sphalerite (ZnS), (110)-oriented surface, 5.7 Å thick layer; PBE0@PBE; computed minimum direct band gap: 4.354 eV; vs lab value: bulk ZnS (F-43m): band gap 3.7 eV (295 K, optical transmission)
Bi2Sb2Se3Te3 (#1), Te_Se^{×} defect (next to 1 Bi and 2 Sb), 30-atom simulation cell, with respect to the elemental phases; RPBE+D3 (remark: doubtful: it includes the strain energy of another functional's geometry); E_f: 0.32 eV
VGe2As (#160), 2D sheet, 1-layer slab; DFT-LDA; electron work function: 4.72 eV
ZrPtGe2(100) slab (#31), 6.2 Å thick layer; r²SCAN; N(E) within ~0.2 eV of E_F: 0.429 states/eV per atom
KNaTa2O6 (#25); GGA-PBEsol; cell volume per atom: 12.5 A^3/atom
Li2TaNbO6 (R3); PW91 (remark: doubtful: it includes the strain energy of another functional's geometry); E_f: -2.70 eV per atom
Ta3Ge4Si2(001) slab (#21), 20.0 Å thick layer; GGA-PBE; computed band gap: 0.00 eV
CdSnP2(11-20) slab (#160), 8.3 Å thick layer; GGA-PBEsol; surface energy per unit area: 0.54 J/m^2
SnPtS2Se2 (#156), Sb_Sn defect, on 1 of 4 sublattice sites; MACE-MPA-0+D3(BJ) (machine-learned potential); energy of substitution: 0.81 eV
Ga3As2Sb(11-20) slab (#156), 8.2 Å thick layer; PET-OMAD-S (machine-learned potential); surface energy per unit area: 0.54 J/m^2
Sn5SiGe6 (#157); GGA-PBE; K_0: 49 GPa
Y5Ru2(001) slab (#15), 10.7 Å thick layer; GGA-PBEsol; N(E) within ~0.2 eV of E_F: 0.806 states/eV per atom
Ti3Pd5 (P4/mmm); PET-OMAD-S (machine-learned potential); cell volume per atom: 15.0 A^3/atom
monoclinic Li2MnO3, Pt_Li defect (site 2 of 3), on 1 of 12 sublattice sites; PBEsol+U; net magnetic moment of the simulation cell (spin only): 1 μB; maximum atom-resolved spin moment: 3.540 μB
NbSnPtSe2S4, 2D sheet; optB88-vdW; E_f: -0.50 eV per atom
Nb6SiC2N3 (#38); PET-MAD-S 1.6 (machine-learned potential); cell volume per atom: 12.1 A^3/atom
Ti3Sn2Sb2 (C2/m), (110) surface, 8.0 Å film; GGA-PBEsol; electron work function: 4.10 eV
Ta2NbN3(10-10) slab (#190), 13.6 Å thick layer; PET-MAD-S 1.6 (machine-learned potential); surface energy per unit area: 3.07 J/m^2
SrAg2 (Imma); RPBE; N(E) within ~0.2 eV of E_F: 0.363 states/eV per atom
HfSSe (#156), V_S^{×} defect, 27-atom supercell at +1.5% (0001) epitaxial strain; rev-vdW-DF2; computed maximum bandgap in the neighbourhood of the Fermi energy: 0.972 eV; computed E_LUMO − E_HOMO: 0.000 eV
ZnCr2O4 (#141), H_O defect, on 1 of 16 sublattice sites; GGA-PBE; net magnetic moment of the simulation cell (spin only): 1 μB; maximum atom-resolved spin moment: 3.030 μB
SnGeO4(100) slab (#65), 6.5 Å thick layer; SevenNet-l3i5 (machine-learned potential); surface energy per unit area: 0.76 J/m^2
Na2CdSnSe4(010) slab (#12), 6.0 Å thick layer; GGA-PBEsol; surface energy per unit area: 0.44 J/m^2
BN (#187), 2D sheet, 1-layer slab; DFT-LDA; E_f: -1.52 eV per atom